crystal; symmetry; case; theory; remark; result; expt.
In3GaN3As; Pm, No. 6; Cd_In defect (next to 3 N), doped with 16.7% cadmium; r2SCAN+rVV10; -; average DOS within approximately ±0.4 eV of the Fermi level 0.086 states/eV per atom; -
gallium(III) antimonide; -; (11-20) thin film, approx. thickness 8 Å, As instead of the outermost Sb; PBE+D4; -; calculated minimum direct band gap 1.371 eV; -
MgZnF4; I41md; -; LDA; -; mixing enthalpy with respect to P42/mnm MgF2 and P42/mnm ZnF2 7.044 meV per atom; -
ScIn2GaO6 (scandium indium gallium oxide); R3, No. 146; -; PBEsol; -; "unit-cell parameter a 5.335 Å; c 14.23 Å"; -
In2GaAlSb4 (indium gallium aluminum antimonide); P3m1, No. 156; (11-20) facet, film thickness 11.2 Å; PBEsol; -; calculated bandgap energy 0.87 eV; -
intermetallic AgCu2Al; Cmmm, No. 65; Pd_Cu defect, 1/16 substitution; PBE; -; average DOS within approximately ±0.4 eV of the Fermi level 0.290 states/eV per atom; -
HfTiIr2Si4; Pm; Zn substituting for Si (site 4 of 4), under +2% of biaxial strain in the (001) plane (on the ordered crystal's own axes), 12.5% Zn; r²SCAN; -; average DOS within approximately ±0.4 eV of the Fermi level 0.445 states/eV per atom; -
iron palladium; R-3m, No. 166; -; PBE; -; "average DOS within approximately ±0.4 eV of the Fermi level 0.920 states/eV per atom; spin polarization near the Fermi level -65.00 %; highest spin magnetic moment among all atomic sites 2.867 μ_B"; FePd (CuAuI type, P4/mmm): ordered moment = 2.85 μB (for Fe)
InGa3As3Sb; Cm, No. 8; (010) facet, film thickness 10.4 Å; HSE06+D3(BJ); -; electron affinity 3.96 eV; -
FeB4; Pnnm; (010) surface, 5.3 Å film; r²SCAN; doubtful; electron work function 5.94 eV; -
MgCdZn2Te4 (magnesium cadmium zinc telluride); Cm, No. 8; (010) facet, film thickness 11.0 Å; LDA; -; electron affinity 3.87 eV; -
ZnCdP2O7; C2, No. 5; -; PBE0; doubtful: it includes the strain energy of another functional's geometry; mixing enthalpy with respect to C2/m Zn2P2O7 and C2/m Cd2P2O7 5.453 meV per atom; -
intermetallic La2Ni8AlGa; P-6m2, No. 187; -; r2SCAN+rVV10; doubtful: it includes the strain energy of another functional's geometry; ΔH_f -0.38 eV/atom; -
ordered In0.2Al0.8Sb; Cm, No. 8; -; PBEsol; -; "unit-cell parameter a 7.638 Å; cell length b 4.412 Å; c 18.17 Å"; -
ordered TaS0.5Se1.5; Pm, No. 6; -; PBE+D3(BJ); -; average DOS within approximately ±0.2 eV of the Fermi level 0.702 states/eV per atom; -
InGa3Se3S; P3m1, No. 156; Cd_In defect, 1/4 substitution; PBE+D3(BJ); -; ΔE_sub 0.88 eV; -
Rb4GaVF12 (rubidium gallium vanadium fluoride); P-3m1, No. 164; v_F^0 defect (1-fold site), 36-atom simulation cell; HSEsol; -; "calculated HOMO-LUMO energy gap ΔE_HL 0.363 eV; net magnetic moment of the simulation cell (spin only) 1 μ_B; highest spin magnetic moment among all atomic sites 0.729 μ_B"; -
Na3As-type trisodium antimonide; -; (0001) facet, film thickness 19.1 Å; r²SCAN; -; electron affinity 1.86 eV; Na3Sb (hexagonal, P63/mmc): electron affinity = 2.5 eV (n-type photocathode)
intermetallic W5Mo; Cmmm, No. 65; (010) facet, film thickness 9.0 Å; LDA; -; average DOS within approximately ±0.2 eV of the Fermi level 0.733 states/eV per atom; -
HInO2; Pmn2_1, No. 31; (100) facet, film thickness 8.3 Å; PBE0@PBE; -; calculated minimum direct band gap 3.848 eV; HInO2 (Pmn21): optical gap = 3.7 eV (at an unstated temperature, by diffuse reflectance, on a powder)
Hf2Nb2CN3; Pm; Ta substituting for Nb (next to 2 C and 4 N), 1 in 8; PBEsol; -; ΔE_sub 0.09 eV; -
iridium(IV) oxide; P4_2/mnm, No. 136; (100) facet, film thickness 6.8 Å; PBE; -; electron work function 6.31 eV; -
Ga2NP; R3m, No. 160; (11-20) facet, film thickness 7.0 Å; PBE+D4; -; calculated minimum direct band gap 1.088 eV; -
Au; Fm-3m; (111) surface, 14.2 Å film; PBEsol; -; average DOS within approximately ±0.2 eV of the Fermi level 0.295 states/eV per atom; -